{"formula": "Tl2GeSe3", "sg": "P-1, No. 2", "case": "+1.5% isotropic strain within the (001) plane", "xc": "r2SCAN", "cell length a [Å]": 7.106, "cell parameter along the b axis [Å]": 7.175, "lattice parameter c [Å]": 8.741, "D_calc [g/cm3]": 6.399, "⟨dNN⟩ [Å]": 2.610, "shortest center-to-vertex distance in the Ge coordination polyhedron [Å]": 2.318, "measured": "Tl2GeSe3 (P-1): a = 6.925, b = 6.934, c = 8.771 Å (X-ray diffraction, on the paper's own axes); unstrained Tl2GeSe3 (triclinic, P-1): density 6.81 g/cm³ (X-ray density)"}
{"formula": "Ca2Pd2TeSeO12", "sg": "C2", "xc": "MACE-MPA-0 (machine-learned potential)", "E_form [eV atom⁻¹]": -1.43}
{"formula": "hafnium tin vanadium selenide Hf2SnV2Se10", "sg": "P-3m1, No. 164", "xc": "PBEsol", "calculated band gap [eV]": 0.00}
{"formula": "NiAs-type PdSb", "xc": "PBEsol", "remark": "doubtful: differences from other cells or methods may come from unequal k-meshes, smearings or other settings", "single-crystal elastic constant C44 [GPa]": 45.00}
{"formula": "CuTi2Sb3", "sg": "P-4m2", "case": "on the lattice of CuTa2Sb3", "xc": "PBEsol", "single-crystal elastic constant C33 [GPa]": 170.1, "single-crystal elastic constant C44 [GPa]": 52.21, "Poisson's ratio from the Hill-averaged bulk and shear moduli": 0.262, "aggregate compressional wave velocity VP [km s⁻¹]": 4.901, "aggregate shear-wave velocity VS [km s⁻¹]": 2.782, "θD from elastic constants [K]": 343.6}
{"formula": "Pb2La2ZnW2O12", "sg": "R-3, No. 148", "xc": "PBEsol", "E_form [eV atom⁻¹]": -2.37}
{"formula": "Al4B2N2As3P", "sg": "P1, No. 1", "case": "at a pressure of 5 GPa", "xc": "HSE06", "cell length a [Å]": 5.881, "cell parameter along the b axis [Å]": 5.966, "lattice parameter c [Å]": 5.965, "D_calc [g/cm3]": 4.015, "⟨dNN⟩ [Å]": 1.848, "shortest center-to-vertex distance in the B coordination polyhedron [Å]": 1.531}
{"formula": "RbPbCl3", "sg": "R-3", "case": "+0.8% biaxial strain in the (11-20) plane", "xc": "r2SCAN", "calculated band gap [eV]": 4.13}
{"formula": "Ga2SiO5", "sg": "Pnma", "xc": "HSE06", "calculated band gap [eV]": 5.39}
{"formula": "barium indium bismuth oxide Ba2InBiO6", "sg": "P4/mmm, No. 123", "case": "P4/mmm-ordered, unlike-pair fraction 33%", "xc": "HSE06", "calculated band gap [eV]": 0.00}
{"formula": "BaCa5O6", "sg": "C2/m", "xc": "PBEsol", "remark": "doubtful", "hole eff. mass (directional harmonic avg.) [mₑ]": 1.214}
{"formula": "Mg2GeSe4", "sg": "Fd-3m", "case": "+0.75% biaxial strain in the (001) plane", "xc": "PBEsol", "average volume per atom [Å³/atom]": 23.0}